Simulation summary

Formula & Space group & System & expt. & Functional & Remark & Workfunction [eV] \\
\hline
CuNi & P-6m2 & (11-20) slab, 8.6 Å thick film & - & optB88-vdW & doubtful & 4.41 \\
CoRh & C2/m & (001) slab, 15.8 Å thick film & - & GGA-PBEsol & - & 4.93 \\
GaNb$_{2}$Rh & Pmmm & (110) slab, 4.6 Å thick film & - & GGA-PBE & - & 4.64 \\
Fe$_{4}$S$_{3}$Se & - & ultrathin sheet & - & GGA-PBEsol & doubtful & 4.60 \\
NbW & - & (100) surface slab, about 10 Å thick, with tantalum in place of the outermost niobium & - & GGA-PBE & - & 3.97 \\
WTe2 & - & sheet & - & rSCAN & - & 4.57 \\
rhombohedral elemental bismuth & - & (0001) slab, 19.2 Å thick film & Bi (R-3m): work function 4.22 eV (photoelectric) & GGA-PBE & - & 3.91 \\
HfZr & P-6m2 & (11-20) surface, 6.4 Å film & - & r2SCAN+rVV10 & - & 3.13 \\
PdTa2Se5 & - & neutral Pd-on-Se antisite (next to 3 Ta) in a sheet, 32-atom cell & - & WC & doubtful & 5.00 \\
FeB-type TiSi & Pnma & (100) surface, 9.8 Å film & - & rev-vdW-DF2 & - & 3.10 \\
Ru$_{2}$TaV & P4/mmm & (110) slab, 6.2 Å thick film & - & rSCAN & - & 4.79 \\
FeB-type NiY & Pnma & (001) slab, 10.8 Å thick film & - & GGA-PBEsol & - & 3.17 \\
FeCoB & Fmmm & (110) surface, 3.6 Å film & - & GGA-PBEsol & - & 4.51 \\
CoFe$_{2}$Ni & Pmmm & (110) slab, 6.2 Å thick film & - & GGA-PBE & - & 4.81 \\
niobium(IV) selenide (NbSe$_{2}$) & - & ultrathin sheet & - & r²SCAN & - & 5.72 \\
C$_{3}$Hf$_{4}$N & R-3m & (11-20) slab, 8.2 Å thick film & - & LDA & - & 3.88 \\
HfSeTe & P3m1 & ultrathin sheet, 1-layer & - & rev-vdW-DF2 & doubtful & 4.80 \\
RuCo3Ni2 & P3m1 & (11-20) surface, 3.8 Å film & - & GGA-PBEsol & - & 4.53 \\
N$_{3}$NbZr$_{2}$ & P-3m1 & (10-10) slab, 5.5 Å thick film & - & GGA-PBEsol & - & 3.77 \\
CrB-type calcium monosilicide & - & (001) slab, 5.8 Å thick film & - & optB88-vdW & - & 3.75 \\
barium silicide (BaSi$_{2}$) & - & (11-20) surface slab, approximately 10 Å thick & - & GGA-PBE & - & 3.13 \\
eta-Ni$_{3}$Ti & P6$_{3}$/mmc & (0001) slab, 18.5 Å thick film & - & GGA-PBEsol & - & 5.09 \\
Co$_{2}$NiSi$_{2}$V & P2$_{1}$/m & (010) slab, 5.3 Å thick film & - & GGA-PBE & - & 4.55 \\
HfSe$_{4}$Ta & P2/m & ultrathin sheet, 2-layer & - & rev-vdW-DF2 & - & 5.04 \\
CdS$_{3}$Si & P3m1 & ultrathin sheet, 2-layer & - & PBEsol+D3+SOC & doubtful & 4.98 \\
AlGeNa & P4/nmm & (100) slab, 10.5 Å thick film & - & SCAN & - & 3.56 \\
vanadium(IV) sulfide (VS$_{2}$) & P-3m1 & ultrathin sheet, 4-layer & - & LDA & - & 5.73 \\
2H-TaS2 & P63/mmc & sheet, 2 layers & TaS2 (P63/mmc): work function 5.6 eV & r²SCAN & - & 6.09 \\
copper monoxide (CuO) & P4$_{2}$/mmc & (101) slab, 5.0 Å thick film & CuO (C2/c): work function 5.34 eV (photoelectric threshold of semiconductor, surface possibly not fully clean) & PBE+D3(BJ) & - & 5.57 \\
Au$_{2}$Mn & I4/mmm & (001) slab, 17.2 Å thick film & - & GGA-PBEsol & - & 4.97 \\
211 MAX phase AlCNb$_{2}$ & - & (10-10) slab, 8.1 Å thick film & - & r²SCAN & - & 4.19 \\
palladium (Pd) & - & (10-10) surface slab, about 14 Å thick, with silver in place of the outermost palladium & - & GGA-PBE & - & 4.74 \\